We ran PBEsol ΔSCF, scaled to measurement on Ba3Sc4O9 in R-3m (site: Ba2) and found that its est. first 4f-to-5d transition energy of Ce(III) in absorption is 2.92 eV. We ran r²SCAN+U ΔSCF, scaled to measurement on Ba(SCN)Cl in P2_1/m, No. 11 and found that its est. first 4f-to-5d transition energy of Ce(III) in absorption is 3.78 eV.